Computed values

When monoclinic ordered Na$_{0.5}$Li$_{0.5}$MgN (P2$_{1}$/m, No. 11) is calculated with r²SCAN, the computed direct gap E$_{g}$^dir is 1.53 eV.
We ran B3LYP on CuNbF6 (R-3) and found that its formation energy is -2.9 eV atom⁻¹.
When CsGaSe2 (C2/c) is calculated with GGA-PBE, the computed energy gap is 2.4 eV.
We ran GGA-PBE on tetragonal Zr$_{2}$CuAl$_{5}$ intermetallic (I4/mmm, No. 139) and found that its volume is 17 Å^3/atom.
We ran r2SCAN+rVV10 on triclinic TlSnSbSe$_{3}$ (P-1, No. 2) and found that its incompressibility is 27 GPa.
We ran GGA-PBE on hexagonal Li$_{2}$CuAl$_{3}$ intermetallic (P6$_{3}$/mmc, No. 194) and found that its volumetric mass density is 2.67 g cm⁻³, its formation energy with respect to competing phases is 39 meV/atom, its energy of cohesion is 3.00 eV atom⁻¹ and its density of states at the Fermi energy is 0.29 per eV per atom.
We ran r²SCAN on monoclinic Ca$_{4}$Al$_{2}$Si$_{2}$O$_{11}$ (C2, No. 5) and found that its volume is 11 Å^3/atom.
When rhombohedral Sr$_{3}$Fe$_{4}$O$_{8}$Cl$_{2}$ (R-3, No. 148) is calculated with GGA-PBE, the largest atom-resolved magnetic moment is 3.17 Bohr magnetons, the magnetization is 0.00 T and the energy gain of the FM state over the most stable alternative spin configuration is -661 meV per magnetic atom.
We ran GGA-PBE on PbFCl-type GdOCl and found that its volume is 18 Å^3/atom.
When I-Cu$_{2}$MoS$_{4}$ (I-42m, No. 121) is calculated with r2SCAN+rVV10, the work function difference ΔΦ between the two faces of a free-standing layer is 0.00 eV.
We ran r²SCAN on monoclinic potassium copper fluoride (K$_{7}$CuF$_{9}$) (C2/m, No. 12) and found that its formation energy is -2.7 eV atom⁻¹.
We ran r2SCAN+rVV10 on cubic InO(OH) (P2$_{1}$3, No. 198) and found that its volume is 9 Å^3/atom. Experimentally, InO(OH) (Pmn21) has a volume of 9.80 Å³/atom (diffraction).
We ran r²SCAN on monoclinic GdPdPt$_{3}$ intermetallic (C2, No. 5) and found that its largest atom-resolved magnetic moment is 7.04 Bohr magnetons, its magnetization is 0.30 T and its spin polarization ratio at the Fermi energy (absolute value) is 1 %.
We ran r²SCAN on trigonal sodium tungsten chloride (Na$_{3}$WCl$_{6}$) (P-31c, No. 163) and found that its volumetric mass density is 3.11 g cm⁻³, its formation energy with respect to competing phases is 50 meV/atom and its energy of cohesion is 3.52 eV atom⁻¹.
When tetragonal Mg$_{2}$Co$_{4}$GeO$_{8}$ (I4/mmm, No. 139) is calculated with r2SCAN+U, the volumetric mass density is 5.33 g cm⁻³ and the formation energy with respect to competing phases is 5 meV/atom.
When tetragonal lanthanum cobalt germanide (LaCo$_{2}$Ge$_{2}$) (I4/mmm, No. 139) is calculated with GGA-PBE, the incompressibility is 106 GPa.
We ran r²SCAN on tetragonal sodium vanadium hydride (NaVH$_{4}$) (P4/mmm, No. 123) and found that its net magnetic moment μ is 0.0 μB per atom.
When monoclinic yttrium manganese iron oxide (Y$_{4}$MnFe$_{3}$O$_{12}$) (P2$_{1}$/c, No. 14) is calculated with r²SCAN, the largest atom-resolved magnetic moment is 3.79 Bohr magnetons, the magnetization is 0.00 T and the energy gain of the FM state over the most stable alternative spin configuration is -169 meV per magnetic atom.
When Ba3Zr2Os2O12 (Pn-3m) (transition: Néel) is calculated with r2SCAN fit to orders, the paramagnetic Curie temperature θ$_{p}$ by total-energy mapping of magnetic orders is -746 K.
We ran the Hubbard-I limit (on PBEsol, with multiplets scaled to measurement) on tetragonal potassium europium oxide (KEuO$_{2}$) (I-42d, No. 122) and found that its valence of the f ion in the Hubbard-I limit is 3 and its valence-band-to-f charge-transfer energy in the Hubbard-I approximation is 3.3 eV.
When cubic SrPt intermetallic (Fd-3m, No. 227) is calculated with r²SCAN, the volumetric mass density is 10.34 g cm⁻³, the formation energy with respect to competing phases is 451 meV/atom, the energy of cohesion is 4.19 eV atom⁻¹ and the density of states at the Fermi energy is 0.53 per eV per atom.
We ran r²SCAN on orthorhombic ordered In$_{0.5}$Al$_{0.5}$N (Pmc2$_{1}$, No. 26) and found that its formation energy is -0.8 eV atom⁻¹.
When hexagonal cobalt hydride (CoH) (P6$_{3}$/mmc, No. 194) is calculated with r²SCAN, the volumetric mass density is 7.96 g cm⁻³, the energy of cohesion is 3.42 eV atom⁻¹ and the density of states at the Fermi energy is 0.59 per eV per atom.
We ran GGA-PBEsol on monoclinic GeNb$_{2}$O$_{7}$ (C2/c, No. 15) and found that its volumetric mass density is 5.56 g cm⁻³.
We ran r2SCAN+rVV10 on monoclinic CrBrCl$_{2}$ (C2/m, No. 12) (remark: the magnetic order is undecided) and found that its largest atom-resolved magnetic moment is 2.72 Bohr magnetons, its magnetization is 0.37 T and its energy gain of the FM state over the most stable alternative spin configuration is 0.0 meV per magnetic atom.
When orthorhombic lithium copper uranium oxide (LiCuUO$_{4}$) (Imma, No. 74) is calculated with r²SCAN, the volumetric mass density is 6.88 g cm⁻³ and the energy of cohesion is 5.62 eV atom⁻¹.
We ran r2SCAN+rVV10 on rhombohedral Ge$_{2}$AsTe (R-3m, No. 166) and found that its volume is 25 Å^3/atom.
We ran r2SCAN+rVV10 on tetragonal KCrSCl$_{2}$ (P4/mmm, No. 123) and found that its formation energy is -1.4 eV atom⁻¹.
We ran r²SCAN on cubic NaRa$_{2}$IO$_{6}$ (Fm-3m, No. 225) and found that its volumetric mass density is 7.56 g cm⁻³, its formation energy with respect to competing phases is -83 meV/atom and its energy of cohesion is 4.17 eV atom⁻¹.
We ran r²SCAN on trigonal lanthanum cadmium antimonide (LaCd$_{5}$Sb$_{4}$) (P-3m1, No. 164) and found that its volume is 29 Å^3/atom.
When LiTiCl4 (Fmmm) is calculated with r2SCAN+rVV10, the largest atom-resolved magnetic moment is 0.76 Bohr magnetons and the magnetization is 0.00 T.
We ran r2SCAN+U+rVV10 on triclinic lithium nickel oxide (LiNiO$_{2}$) (P-1, No. 2) (remark: the magnetic order is undecided) and found that its largest atom-resolved magnetic moment is 1.18 Bohr magnetons, its magnetization is 0.36 T and its energy gain of the FM state over the most stable alternative spin configuration is 1 meV per magnetic atom.